Formula; Symmetry; System; Theory; Remark; Result; measured
MoW₂NbS₈; P3m1; under biaxial strain of -1% in the (0001) plane; DFT (LDA); -; density of states within about 0.4 eV of the Fermi energy 0.187 states/eV per atom; -
SnPbCs₂Br₆; Fm3̄m; uniaxial [001] strain of -0.8%; revTPSS; -; direction-averaged hole mass mh (harmonic mean) 0.109 m₀; -
BiSbTe3; P21/m; -; PBEsol+D3(BJ); doubtful: the gap is so narrow that the bands may be crossed or inverted; computed minimum direct energy gap 0.040 eV; -
GeVCSn; P3m1; -; DFT-PBEsol; -; magnetization M 0.3 μ_B/atom; -
Ti₂ZrBa₃O₉; P4mm; -; CHGNet 0.3.0 (machine-learned potential); -; mean atomic volume 14 Å^3/atom; -
Sn₆Cr₃Al₄; Ama2; -; DFT-PBE; -; "lattice parameter along the a axis 8.752 angstrom; cell parameter along the b axis 14.32 angstrom; c-axis lattice parameter 8.223 angstrom"; -
TaBi₂PO₈; Cm; -; MACE-MPA-0 (machine-learned potential); -; lowest zone-center optical phonon frequency (negative if imaginary) -480.8 cm^-1; -
PbSi₃C₂Ge₂; P3m1; -; rVV10; -; mean atomic volume 17 Å^3/atom; -
BiLi₄Ag₂Sb; P4/nmm; uniaxial [100] strain of -0.5%; DFT (LDA); -; computed bandgap 0.0 eV; -
PbLi₈O₆; R3̄; -; PW91; -; computed bandgap 2.6 eV; -
monoclinic CsH₂PO₄; P2₁/m; strained +1.12% in shear between [001] and [010]; LAK; -; electron effective mass 0.46 m₀; -
TaInS2; P-6m2; -; PET-OMAD-S (machine-learned potential); -; mean atomic volume 20 Å^3/atom; -
AlGa₄As₅; I4̄; -; DFT-PBEsol; -; mean atomic volume 23 Å^3/atom; -
wurtzite MgTe; -; under biaxial strain of -2.4% in the (0001) plane; DFT-PBEsol; -; "strain energy per atom 7.329 meV per atom; average of the two in-plane principal stresses (tension taken as positive) -1.481 GPa"; -
WAl; Cmmm; using the TiW cell parameters; DFT-r2SCAN; -; "density of states within about 0.2 eV of the Fermi energy 0.463 states/eV per atom; mean Fermi velocity ⟨vF⟩ 6.941 10⁵ m/s"; -
GeCuPF; P4/mmm; -; DFT-PBEsol; without LO-TO splitting; top zone-centre optical mode 405 cm^-1; -
PdCo₄; Cmcm; -; SevenNet-l3i5 (machine-learned potential); -; "Voigt–Reuss–Hill shear modulus 52.84 GPa; Young's modulus (Voigt–Reuss–Hill average) 146.2 GPa"; -
LiFePO4; Pnma; +0.5% biaxial strain in the (001) plane; PET-OMat-S (machine-learned potential); -; mean atomic volume 11 Å^3/atom; unstrained LiFePO4 (Pnma): volume 10.40 Å³/atom (293 K, diffraction)
Ni₄Co₄Si₃Ge; Pm; -; DFT-PBEsol; -; density of states within about 0.4 eV of the Fermi energy 0.781 states/eV per atom; -
MgNa2SnSe4; C2/m; -; DFT-PBEsol; doubtful: the gap is so narrow that the bands may be inverted; direction-averaged hole mass mh (harmonic mean) 0.698 m₀; -
Zn₂Mg₃S₅; Immm; -; DFT-PBEsol; doubtful; electron effective mass 0.34 m₀; -
MgHgH3F; Amm2; at 2 GPa; GLLB-SC; -; computed minimum direct energy gap 1.589 eV; -
rock-salt MgSe; Fm-3m; -; DFT-PBE; -; mean atomic volume 21 Å^3/atom; -
Mo2Se3Te; Imm2; -; PBE+D3(BJ); -; mean atomic volume 21 Å^3/atom; -
MoHg₂O₄; I4/mmm; -; DFT-PBE; -; density of states within about 0.2 eV of the Fermi energy 0.411 states/eV per atom; -
TiSSe; -; sheet, isotropic in-plane strain of -1.2%; DFT (LDA); -; computed bandgap 0.0 eV; -
NbCoNi2Al2; Amm2; -; AM05; -; density of states within about 0.2 eV of the Fermi energy 0.580 states/eV per atom; -
TiZr₂N₃; P2₁/m; under biaxial strain of +2% in the (010) plane; DFT-PBEsol; -; "lattice parameter along the a axis 5.557 angstrom; cell parameter along the b axis 3.108 angstrom; c-axis lattice parameter 7.853 angstrom; theoretical density 6.668 g/cm³; mean nearest-neighbour (NN) spacing 2.202 angstrom; shortest Ti–neighbor distance in the first coordination shell 2.152 angstrom"; -
SnSi₃O₈; Immm; under biaxial strain of -1.5% in the (010) plane; DFT-PBE; -; mean atomic volume 9 Å^3/atom; -
rutile (TiO₂); -; uniaxial [001] strain of -2.4%; GW (G0W0@PBE); -; computed minimum direct energy gap 3.199 eV; unstrained TiO2 (rutile, P42/mnm): smallest direct gap 3.2 eV
IrTiHf₂Si₄; Pm; uniaxial [010] strain of -1.5%; DFT-PBEsol; -; mean atomic volume 15 Å^3/atom; -
FeO; Fm-3m; started as rocksalt; DFT-PBEsol; -; mean atomic volume 10 Å^3/atom; volume 10.12 Å³/atom (298 K, diffraction)